First-principles data

F6PdPt (space group R-3, rhombohedral), +1% uniaxial strain along [0001] by MACE-MPA-0 (machine-learned potential) -> V/N 14.6 Å^3/atom; vs measured: unstrained F6PdPt (R-3): volume = 13.11 Å³/atom (diffraction)
As5In6N (space group P31m, trigonal) by DFT (r2SCAN) -> V/N 25.8 Å^3/atom
Ca6FNPb2 (space group Fm-3m, cubic) by SevenNet-0 (machine-learned potential) -> V/N 24.8 Å^3/atom
AlGaS2Se (space group Cm, monoclinic), +0.5% biaxial strain in the (100) plane by DFT (LDA) -> V/N 21.8 Å^3/atom
Be3Se5TeZn3 (space group Cm, monoclinic) by MACE-MPA-0 (machine-learned potential) -> V/N 21.5 Å^3/atom
Ba3Sc2ZrS9 (space group P-3m1) by hybrid DFT (HSE06) -> V/N 25.0 Å^3/atom
HfIn2Ti3 (space group P4/mmm, tetragonal) by DFT (r2SCAN) -> V/N 19.4 Å^3/atom
Ga2O3 (space group R3m, rhombohedral) by DFT (r2SCAN) -> V/N 10.2 Å^3/atom; vs measured: Ga2O3 (C2/m): volume = 10.44 Å³/atom (273 K, diffraction)